Computed values

tetragonal PbWO5 (No. 107)
functional: PBE
theoretical band gap: 0.39 eV

trigonal TaWMo3As5 (No. 156)
functional: LDA
average DOS within approximately ±0.2 eV of the Fermi level: 0.450 states/eV per atom

trigonal HfZrGeO6 (No. 156)
functional: PBE
elastic-constant Debye temperature T_D: 471.6 K

monoclinic Ge4SSe2Te (No. 8)
functional: LDA
remark: doubtful
hole effective mass (harmonic mean over directions): 0.438 m_0

CsCl-type MnHg (No. 221), +1.5% equibiaxial strain in (111)
functional: PBE
theoretical band gap: 0.00 eV
experimental value: unstrained MnHg (Pm-3m): band gap 0 eV (metallic, no gap)

tetragonal HfZr2GeO8 (No. 115), 16 GPa
functional: PBEsol
theoretical minimum direct energy gap: 1.381 eV

orthorhombic manganese bismuth (No. 63)
functional: PBEsol
average DOS within approximately ±0.4 eV of the Fermi level: 0.580 states/eV per atom
spin polarization near the Fermi level: -12.85 %
largest local spin magnetic moment μ_spin: 3.388 μB
experimental value: MnBi (P63/mmc): ordered moment 3.5 μB (single crystal, for Mn, 300 K, single-crystal neutron diffraction)

rock-salt zirconium mononitride
functional: revPBE
average DOS within approximately ±0.2 eV of the Fermi level: 0.344 states/eV per atom
Fermi-surface average of v_F: 9.952 10⁵ m/s

trigonal CdHgS2 (No. 156), uniaxial strain ε = -2% along [0001]
functional: PET-MAD-S 1.6 (machine-learned potential)
cell volume per atom: 25.6 A^3/atom

monoclinic AuSbTe2O8 (No. 3)
functional: PBEsol
cell volume per atom: 14.9 A^3/atom

Cs2ClBr (P4/mmm), +3.6% biaxial strain in the (001) plane
functional: PBE+D3(BJ)
elastic strain energy: 9.969 meV atom⁻¹
direction-averaged in-plane stress σ_ip (positive for tension): 1.171 GPa

rhombohedral MgZnO2 (No. 166), +2% strain along the [0001] axis, no transverse cell relaxation
functional: PBEsol
static dielectric constant κ: 18.1

tetragonal BaTiAu4Al4 (No. 99)
functional: PBE
cell volume per atom: 20.6 A^3/atom

monoclinic BaFe2P2Br2 (No. 12)
functional: r2SCAN
remark: doubtful
average DOS within approximately ±0.2 eV of the Fermi level: 0.660 states/eV per atom
spin polarization near the Fermi level: -33.94 %

rhombohedral MgZnHf2O6 (No. 146), +1% equibiaxial strain in (11-20)
functional: r2SCAN
elastic strain energy: 2.079 meV atom⁻¹
direction-averaged in-plane stress σ_ip (positive for tension): 3.095 GPa

trigonal GaAl2BSb4 (No. 156)
functional: SevenNet-0 (machine-learned potential)
c44: 11.50 GPa

rhombohedral TiVC2 (No. 166), +2% equibiaxial strain in (11-20)
functional: WC
average DOS within approximately ±0.2 eV of the Fermi level: 0.443 states/eV per atom
Fermi-surface average of v_F: 3.873 10⁵ m/s

InGaAlN3 (P3m1)
functional: PET-MAD-S 1.6 (machine-learned potential)
heat of formation: -0.72 eV/atom

orthorhombic MgPb2S2Se (No. 71)
functional: PBE
bulk modulus K: 54 GPa

WC-type niobium mononitride (No. 187), +2% strain along the [0001] axis, no transverse cell relaxation
functional: PBE
average DOS within approximately ±0.2 eV of the Fermi level: 0.103 states/eV per atom

hexagonal BeSc2P2S (No. 187)
functional: PBE
hole effective mass (harmonic mean over directions): 0.397 m_0

monoclinic GeSi3 (No. 10), +2.4% (001) biaxial strain, out-of-plane dimension fixed
functional: GFN1-xTB (tight binding)
lowest optical-branch frequency at the BZ center (negative for an imaginary mode): 73.39 cm⁻¹

rhombohedral PdCo3GeSi3 (No. 146), -1% equibiaxial strain in (0001)
functional: PBE
lattice parameter along the a axis: 6.384 Å
length of lattice vector c: 8.159 Å
calculated density: 7.613 g/cm³
mean distance to the closest neighbouring atom: 2.351 Å
smallest first-neighbour distance of palladium: 2.431 Å
distance from Pd to its farthest first-shell neighbor: 2.848 Å

Al4PBi2Sb (Pmm2)
functional: PET-OMat-S (machine-learned potential)
remark: without LO-TO splitting
highest Γ-point phonon frequency: 352 cm⁻¹

orthorhombic Sn2S3Se (No. 46), +1% (001) biaxial strain, out-of-plane dimension fixed
functional: PET-OMat-S (machine-learned potential)
elastic strain energy: 1.287 meV atom⁻¹
direction-averaged in-plane stress σ_ip (positive for tension): 0.804 GPa

Ag2CuSn (P21/m), +4.5% biaxial strain in the (100) plane
functional: LDA
lattice parameter along the a axis: 4.567 Å
lattice constant b: 4.689 Å
length of lattice vector c: 6.253 Å
calculated density: 9.871 g/cm³
mean distance to the closest neighbouring atom: 2.681 Å
smallest first-neighbour distance of silver: 2.655 Å

tetragonal NiCu5 (No. 123)
functional: PBE
cell volume per atom: 11.6 A^3/atom

hexagonal TaZrN2 (No. 174)
functional: PET-MAD-S 1.6 (machine-learned potential)
remark: without LO-TO splitting
highest Γ-point phonon frequency: 709 cm⁻¹

rhombohedral ZrTiGe2 (No. 166), uniaxial strain ε = +0.8% along [0001]
functional: PBE
strain averaged over the two transverse directions: -0.337 %

monoclinic Mg2CdIn2SiO8 (No. 8), -0.8% equibiaxial strain in (001)
functional: r2SCAN
lattice parameter along the a axis: 17.20 Å
lattice constant b: 3.263 Å
length of lattice vector c: 5.972 Å
calculated density: 5.457 g/cm³
mean distance to the closest neighbouring atom: 1.923 Å
smallest first-neighbour distance of silicon: 1.658 Å

tetragonal vanadium monoxide (No. 139), [110]–[001] shear strain: +5.4%
functional: LDA
average DOS within approximately ±0.4 eV of the Fermi level: 0.794 states/eV per atom
largest local spin magnetic moment μ_spin: 1.396 μB
elastic strain energy: -4.853 meV atom⁻¹
σ_shear: -3.235 GPa

tetragonal KMgSb (No. 129), -4.5% equibiaxial strain in (110)
functional: r2SCAN+D4
effective mass of electrons: 0.29 m_0